Relaxed structures from a DFT study of interstitial Ni in Ga2O3 (R-3c)

They can include metastable forms, forms that only their symmetry keeps from distorting, and reference structures, such as a clean host or a free molecule. Many lattices were held, and may come from another functional.

A supercell with the defect (32 Ga, 1 Ni and 48 O atoms, charge +2, net moment 2 μB), relaxed in r2SCAN:
81
Lattice="-4.9964 -8.6539 0 -9.9927 0 0 -4.9964 -2.8846 -8.9768" pbc="T T T"
Ga -9.994 -8.67 -8.701
Ga -12.504 -4.317 -8.701
Ga -7.48 -4.319 -8.701
Ga -14.989 -8.652 -8.495
O -9.007 -10.091 -7.855
O -9.187 -7.084 -7.945
O -11.536 -5.809 -7.945
O -14.227 -4.46 -7.854
O -9.255 -4.41 -7.943
O -6.743 -2.752 -7.854
O -13.985 -10.096 -7.814
O -16.74 -8.8 -7.812
O -11.712 -8.771 -7.829
O -14.242 -7.061 -7.812
O -6.531 -5.756 -7.83
O -11.736 -2.775 -7.829
Ga -12.5 -7.215 -7.025
Ga -7.488 -7.217 -7.025
Ga -9.992 -2.874 -7.025
Ga -4.996 -2.884 -7.046
Ga -9.993 -5.768 -6.804
Ga -17.495 -10.095 -6.425
Ga -12.488 -10.104 -6.425
Ga -14.984 -5.764 -6.425
O -15.745 -10.244 -5.603
O -10.758 -10.249 -5.612
O -13.236 -8.517 -5.603
O -8.254 -8.503 -5.598
O -15.986 -7.204 -5.602
O -10.898 -7.183 -5.618
O -13.227 -5.912 -5.598
O -8.314 -5.848 -5.618
O -10.766 -4.28 -5.619
O -5.732 -4.196 -5.611
O -13.488 -2.867 -5.61
O -8.497 -2.897 -5.597
Ga -14.989 -8.654 -4.781
Ga -9.992 -8.709 -4.805
Ga -12.539 -4.302 -4.804
Ga -7.448 -4.298 -4.804
Ni -9.993 -5.769 -4.488
Ga -12.538 -7.24 -4.173
Ga -7.446 -7.237 -4.173
Ga -4.996 -2.884 -4.195
Ga -9.994 -2.829 -4.172
O -6.498 -8.672 -3.366
O -11.489 -8.642 -3.38
O -14.253 -7.343 -3.365
O -9.22 -7.258 -3.358
O -11.671 -5.69 -3.359
O -6.758 -5.626 -3.378
O -9.088 -4.355 -3.359
O -3.999 -4.334 -3.375
O -11.731 -3.036 -3.379
O -6.749 -3.021 -3.374
O -9.227 -1.289 -3.365
O -4.24 -1.294 -3.374
Ga -5.001 -5.775 -2.552
Ga -7.497 -1.435 -2.552
Ga -2.491 -1.443 -2.551
Ga -9.993 -5.771 -2.173
Ga -9.994 -8.665 -1.952
Ga -12.498 -4.321 -1.952
Ga -7.486 -4.323 -1.952
Ga -14.989 -8.654 -1.93
O -5.743 -4.478 -1.165
O -3.246 -2.738 -1.164
O -6.001 -1.443 -1.163
O -13.242 -8.786 -1.123
O -8.25 -8.763 -1.147
O -5.758 -7.079 -1.123
O -13.455 -5.782 -1.146
O -8.274 -2.767 -1.148
O -10.978 -1.447 -1.122
O -10.731 -7.128 -1.033
O -8.449 -5.729 -1.032
O -10.798 -4.455 -1.032
Ga -4.997 -2.886 -0.482
Ga -12.506 -7.219 -0.276
Ga -7.482 -7.221 -0.276
Ga -9.991 -2.869 -0.276

A supercell with the defect (64 Ga, 1 Ni and 96 O atoms, charge +2, net moment 2 μB), relaxed in r2SCAN:
161
Lattice="9.9927 -5.7693 -4.4884 0 11.5386 -4.4884 9.9927 5.7693 4.4884" pbc="T T T"
O 8.246 5.901 -7.848
Ga 9.987 5.77 -7.034
Ga 9.998 2.889 -6.446
Ga 7.496 7.22 -6.438
Ga 12.461 7.211 -6.43
O 9.243 -1.569 -5.614
O 11.723 0.145 -5.614
O 8.993 1.457 -5.607
O 11.73 2.758 -5.612
O 9.246 4.459 -5.615
O 14.226 4.453 -5.61
O 6.489 5.767 -5.609
O 11.501 5.77 -5.604
O 9.227 7.078 -5.606
O 14.222 7.066 -5.642
O 6.73 8.79 -5.614
O 11.717 8.793 -5.614
O 4.005 10.08 -5.614
Ga 14.989 8.654 -4.969
Ga 9.997 0 -4.782
Ga 12.484 4.327 -4.787
Ga 7.536 4.367 -4.798
Ga 4.994 8.658 -4.782
Ga 9.981 8.657 -4.786
Ni 4.996 2.885 -4.489
Ga 9.989 -2.879 -4.191
Ga 7.55 1.427 -4.179
Ga 12.487 1.454 -4.191
Ga 14.99 5.748 -4.214
Ga 4.982 5.825 -4.179
Ga 9.995 5.774 -4.195
Ga 2.49 10.088 -4.191
Ga 7.492 10.091 -4.19
Ga 12.471 10.106 -4.214
Ga 17.505 10.108 -4.214
O 10.969 -4.325 -3.368
O 8.253 -3.011 -3.365
O 5.758 -1.29 -3.37
O 10.748 -1.306 -3.373
O 8.485 -0.009 -3.362
O 13.473 0.018 -3.363
O 10.743 1.317 -3.372
O 5.774 1.394 -3.365
O 3.316 2.957 -3.365
O 8.239 3.033 -3.368
O 13.25 3.024 -3.37
O 5.899 4.304 -3.365
O 10.977 4.336 -3.363
O 15.977 4.331 -3.36
O 3.247 5.619 -3.369
O 8.232 5.632 -3.37
O 13.262 5.655 -3.356
O 10.733 7.341 -3.364
O 15.795 7.334 -3.446
O 5.758 7.353 -3.362
O 3.481 8.646 -3.372
O 13.443 8.616 -3.446
O 8.474 8.653 -3.365
O 18.45 8.657 -3.356
O 0.749 9.963 -3.37
O 5.75 9.961 -3.373
O 10.752 9.96 -3.36
O 15.729 10.012 -3.446
O 13.256 11.65 -3.356
O 3.241 11.659 -3.363
O 8.253 11.662 -3.368
O 13.231 -3.015 -3.336
O 5.988 12.966 -3.335
Ga 12.455 7.204 -2.554
Ga 17.512 7.185 -2.554
Ga 15 11.574 -2.554
Ga 7.5 -1.445 -2.531
Ga 12.475 -1.417 -2.548
Ga 10 2.887 -2.539
Ga 14.992 2.89 -2.545
Ga 2.492 7.217 -2.539
Ga 7.494 7.218 -2.531
Ga 4.982 11.513 -2.547
Ga 9.995 11.534 -2.546
Ga 14.989 8.654 -2.312
Ga 4.996 2.885 -2.177
Ga 12.491 4.32 -1.958
Ga 12.485 12.984 -1.958
Ga 4.985 -0.035 -1.935
Ga 9.99 0.005 -1.943
Ga 15.003 0.026 -1.941
Ga 7.53 4.335 -1.935
Ga 17.493 4.321 -1.949
Ga 2.473 4.354 -1.935
Ga 4.993 8.649 -1.943
Ga 9.985 8.652 -1.95
Ga 7.51 12.956 -1.941
O 13.997 -1.427 -1.153
O 6.755 14.554 -1.153
O 9.002 -1.436 -1.119
O 6.729 -0.111 -1.133
O 11.732 -0.124 -1.121
O 16.744 -0.12 -1.126
O 9.234 1.578 -1.129
O 14.235 1.578 -1.116
O 1.535 2.881 -1.133
O 11.511 2.886 -1.124
O 16.504 2.893 -1.117
O 9.252 4.198 -1.125
O 14.227 4.186 -1.127
O 6.723 5.884 -1.133
O 11.754 5.907 -1.119
O 16.738 5.92 -1.12
O 4.008 7.208 -1.129
O 9.008 7.203 -1.126
O 14.086 7.235 -1.124
O 6.735 8.515 -1.119
O 11.746 8.506 -1.121
O 16.669 8.582 -1.124
O 14.211 10.145 -1.124
O 9.242 10.222 -1.117
O 6.512 11.521 -1.126
O 11.5 11.548 -1.127
O 9.237 12.845 -1.116
O 14.227 12.829 -1.118
O 11.732 14.55 -1.124
O 9.016 15.863 -1.121
O 4.256 1.527 -1.043
O 6.542 2.923 -1.043
O 4.19 4.205 -1.043
Ga 2.48 1.431 -0.275
Ga 7.514 1.433 -0.275
Ga 12.493 1.448 -0.298
Ga 17.495 1.451 -0.298
Ga 15.003 5.714 -0.309
Ga 4.995 5.791 -0.275
Ga 9.991 5.765 -0.293
Ga 7.498 10.085 -0.297
Ga 12.435 10.112 -0.31
Ga 9.996 14.418 -0.298
Ga 10.004 2.882 0.297
Ga 14.991 2.881 0.293
Ga 7.501 7.212 0.298
Ga 12.45 7.171 0.309
Ga 9.988 11.539 0.293
Ga 4.996 2.885 0.48
O 10.983 1.436 1.119
O 15.98 1.459 1.125
O 8.268 2.746 1.125
O 13.256 2.749 1.125
O 10.758 4.461 1.117
O 8.484 5.768 1.115
O 13.496 5.772 1.12
O 5.759 7.086 1.121
O 10.739 7.08 1.126
O 8.255 8.781 1.123
O 10.992 10.082 1.118
O 8.262 11.394 1.125
O 10.742 13.108 1.125
O 5.763 4.473 1.153
Ga 7.524 4.328 1.941
Ga 12.489 4.319 1.949
Ga 9.987 8.65 1.957
Ga 9.998 5.769 2.545
O 11.739 5.637 3.359
O 9.243 7.345 3.369

A supercell with the defect (32 Ga, 1 Ni and 48 O atoms, charge +2, net moment 2 μB), relaxed in HSE06:
81
Lattice="-4.9859 -8.6358 0 -9.9717 0 0 -4.9859 -2.8786 -8.9693" pbc="T T T"
Ga -9.975 -8.652 -8.691
Ga -12.478 -4.306 -8.691
Ga -7.463 -4.311 -8.691
Ga -14.958 -8.634 -8.47
O -9.168 -7.071 -7.941
O -11.515 -5.796 -7.942
O -9.234 -4.398 -7.94
O -13.959 -10.075 -7.803
O -8.99 -10.069 -7.849
O -16.704 -8.778 -7.802
O -11.687 -8.75 -7.823
O -14.21 -7.049 -7.802
O -6.519 -5.745 -7.824
O -14.197 -4.449 -7.849
O -11.709 -2.771 -7.824
O -6.729 -2.748 -7.848
Ga -12.471 -7.199 -7.02
Ga -7.474 -7.199 -7.02
Ga -9.972 -2.87 -7.021
Ga -4.986 -2.878 -7.047
Ga -9.972 -5.755 -6.814
Ga -17.457 -10.073 -6.415
Ga -12.464 -10.082 -6.415
Ga -14.953 -5.753 -6.415
O -15.713 -10.221 -5.596
O -10.738 -10.226 -5.609
O -13.21 -8.5 -5.596
O -8.239 -8.486 -5.592
O -15.952 -7.19 -5.595
O -10.87 -7.165 -5.619
O -13.2 -5.897 -5.592
O -8.303 -5.833 -5.619
O -10.744 -4.278 -5.62
O -5.721 -4.189 -5.609
O -13.457 -2.86 -5.608
O -8.477 -2.892 -5.591
Ga -9.974 -8.69 -4.809
Ga -14.958 -8.636 -4.779
Ga -12.511 -4.29 -4.809
Ga -7.431 -4.292 -4.809
Ni -9.972 -5.757 -4.485
Ga -12.513 -7.222 -4.162
Ga -7.433 -7.224 -4.162
Ga -4.986 -2.878 -4.191
Ga -9.97 -2.824 -4.161
O -6.487 -8.654 -3.362
O -11.467 -8.622 -3.38
O -14.223 -7.324 -3.361
O -9.201 -7.236 -3.351
O -11.641 -5.681 -3.351
O -6.744 -5.617 -3.378
O -9.074 -4.349 -3.352
O -3.992 -4.324 -3.375
O -11.705 -3.028 -3.379
O -6.734 -3.014 -3.374
O -9.206 -1.288 -3.361
O -4.231 -1.293 -3.374
Ga -4.991 -5.761 -2.555
Ga -7.48 -1.432 -2.555
Ga -2.487 -1.441 -2.555
Ga -9.972 -5.759 -2.156
Ga -7.473 -4.315 -1.95
Ga -14.958 -8.636 -1.923
Ga -9.972 -8.644 -1.95
Ga -12.47 -4.314 -1.95
O -5.734 -4.465 -1.168
O -3.241 -2.736 -1.168
O -5.985 -1.439 -1.167
O -13.215 -8.765 -1.122
O -8.235 -8.743 -1.147
O -5.747 -7.065 -1.121
O -13.425 -5.769 -1.146
O -8.257 -2.764 -1.147
O -10.954 -1.445 -1.121
O -10.711 -7.115 -1.031
O -8.429 -5.718 -1.029
O -10.776 -4.443 -1.029
Ga -4.987 -2.88 -0.5
Ga -12.481 -7.202 -0.28
Ga -7.466 -7.208 -0.28
Ga -9.969 -2.862 -0.28

A supercell with the defect (32 Ga, 1 Ni and 48 O atoms, charge +2, net moment 2 μB), relaxed in PBEsol:
81
Lattice="-5.0039 -8.667 0 -10.0078 0 0 -5.0039 -2.889 -8.9679" pbc="T T T"
Ga -10.011 -8.682 -8.683
Ga -12.522 -4.322 -8.683
Ga -7.491 -4.327 -8.683
Ga -15.012 -8.665 -8.478
O -9.202 -7.092 -7.935
O -11.553 -5.818 -7.936
O -9.27 -4.416 -7.933
O -14.003 -10.109 -7.811
O -9.018 -10.107 -7.85
O -16.766 -8.817 -7.809
O -11.731 -8.783 -7.819
O -14.267 -7.069 -7.809
O -6.541 -5.767 -7.821
O -14.25 -4.468 -7.848
O -11.752 -2.778 -7.82
O -6.756 -2.753 -7.847
Ga -12.524 -7.224 -7.026
Ga -7.499 -7.233 -7.026
Ga -10.003 -2.874 -7.026
Ga -5.004 -2.889 -7.049
Ga -10.008 -5.775 -6.792
Ga -17.521 -10.113 -6.411
Ga -12.505 -10.116 -6.411
Ga -15.01 -5.771 -6.411
O -15.768 -10.26 -5.599
O -10.771 -10.266 -5.608
O -13.257 -8.53 -5.599
O -8.263 -8.517 -5.597
O -16.012 -7.216 -5.597
O -10.921 -7.197 -5.602
O -13.25 -5.924 -5.597
O -8.321 -5.861 -5.603
O -10.782 -4.281 -5.603
O -5.743 -4.199 -5.607
O -13.51 -2.874 -5.606
O -8.511 -2.897 -5.595
Ga -15.012 -8.667 -4.784
Ga -10.003 -8.721 -4.807
Ga -12.56 -4.313 -4.806
Ga -7.463 -4.301 -4.806
Ni -10.008 -5.778 -4.485
Ga -12.553 -7.254 -4.163
Ga -7.457 -7.243 -4.163
Ga -5.004 -2.888 -4.185
Ga -10.014 -2.835 -4.162
O -11.506 -8.659 -3.374
O -6.506 -8.682 -3.363
O -14.273 -7.357 -3.362
O -9.234 -7.275 -3.366
O -11.695 -5.694 -3.366
O -6.766 -5.632 -3.372
O -9.096 -4.359 -3.367
O -4.004 -4.34 -3.371
O -11.753 -3.038 -3.372
O -6.759 -3.026 -3.37
O -9.246 -1.29 -3.361
O -4.249 -1.295 -3.369
Ga -5.006 -5.785 -2.558
Ga -7.512 -1.439 -2.558
Ga -2.495 -1.442 -2.558
Ga -10.008 -5.78 -2.176
Ga -15.012 -8.667 -1.92
Ga -10.013 -8.682 -1.943
Ga -12.518 -4.323 -1.943
Ga -7.493 -4.332 -1.943
O -5.749 -4.487 -1.16
O -3.251 -2.739 -1.16
O -6.013 -1.446 -1.158
O -13.261 -8.802 -1.121
O -8.264 -8.778 -1.149
O -5.766 -7.088 -1.121
O -13.476 -5.789 -1.148
O -8.285 -2.772 -1.15
O -10.998 -1.449 -1.119
O -10.747 -7.139 -1.036
O -8.463 -5.737 -1.033
O -10.814 -4.463 -1.034
Ga -5.005 -2.891 -0.491
Ga -12.526 -7.228 -0.286
Ga -7.494 -7.234 -0.286
Ga -10.005 -2.873 -0.286
